DFT results

optB88-vdW gives the magnesium cadmium zinc telluride Mg₂Cd₃ZnTe₆ (space group P4̄m2, #115) (remark: doubtful: it includes the strain energy of another functional's geometry) a formation energy per atom of -0.59 eV per atom.
r2SCAN+D3(BJ) gives the magnesium aluminum gallium selenide Mg₃AlGaSe₆ (space group R3m, #160) (remark: without LO-TO splitting) a highest phonon wavenumber at q = 0 (without LO–TO splitting) of 372 cm-1.
r2SCAN+D3(BJ) gives the scandium yttrium oxide Sc₃YO₆ (space group R3̄, #148) (remark: without LO-TO splitting) a highest phonon wavenumber at q = 0 (without LO–TO splitting) of 683 cm-1.
DFT-LDA gives Au₃La₃SbAs₂H₃ (space group R3, #146) a formation energy per atom of -0.86 eV per atom.
HSE06 hybrid DFT predicts that the scandium tantalum carbide ScTaC₂ (space group R3̄m, #166) (remark: without LO-TO splitting) has a highest phonon wavenumber at q = 0 (without LO–TO splitting) of 740 cm-1.
When MgSe (zincblende, F-43m) is measured, the band gap is 4.0 eV. HSE06 hybrid DFT predicts that rock-salt MgSe (space group Fm3̄m, #225) has a computed band-gap energy of 2.66 eV.
r2SCAN meta-GGA predicts that intermetallic CsRbLiBi (space group P2₁/m, #11) has a density of 4.147 g/cm3, an average nearest-neighbor distance ⟨d_NN⟩ of 3.305 angstrom, a cell parameter a of 6.949 angstrom, a b lattice parameter of 6.687 angstrom, a unit-cell edge length c of 7.737 angstrom and an interaxial angle β in the conventional cell of 104.7 deg.
Measurements on HfS2 (P-3m1) find a band gap of 2.02 eV (300 K, transmittance and thermoreflectance). M05 gives 1T-HfS₂ (space group P3̄m1, #164) a computed band-gap energy of 2.78 eV.
r2SCAN meta-GGA predicts that Ga₂SSe₂ (space group Imm2, #44) (-1% biaxial strain parallel to (001)) has a first-shell S bond distance (max.) of 2.211 angstrom and a perpendicular strain ε_⊥ along the (001) normal of 0.878 %.
HSE06 hybrid DFT predicts that CaZnGe (space group P63/mmc) has a mean atomic volume of 22.0 Å³/atom.
HSE06 hybrid DFT predicts that the copper zirconium phosphide Cu₂ZrP₂ (space group P3̄m1, #164) (fixed Cu₂ZrAs₂ cell) has a DOS within ~0.2 eV of E_F of 0.086 states/eV per atom.
DFT (PBEsol) predicts that BaMgAu2Zn2 (space group C2/m) has a DOS within ~0.4 eV of E_F of 0.449 states/eV per atom.
HSE06 hybrid DFT gives Ti2SiGeO8 (space group I-4m2) a density of 4.497 g/cm3, an average nearest-neighbor distance ⟨d_NN⟩ of 1.722 angstrom, a cell parameter a of 6.287 angstrom, a unit-cell edge length c of 6.061 angstrom and a mean Ti-site bond distance (CN = 8) of 2.101 angstrom.
HSE06 hybrid DFT predicts that the molybdenum nitride MoN (space group P6₃/mmc, #194) (+1.2% biaxial strain parallel to (112̄0)) has a DOS within ~0.2 eV of E_F of 0.285 states/eV per atom, a strain energy per atom of 7.463 meV/atom and an average in-plane stress (σ_xx + σ_yy)/2 (tensile > 0) of 10.00 GPa.
HSE06 hybrid DFT predicts that the hafnium zirconium nitride HfZr₂N (space group C2, #5) (+0.5% uniaxial strain parallel to [100]) has a mean atomic volume of 18.0 Å³/atom.
r2SCAN meta-GGA gives intermetallic LiYPtSn (space group F4̄3m, #216) a mean atomic volume of 18.8 Å³/atom.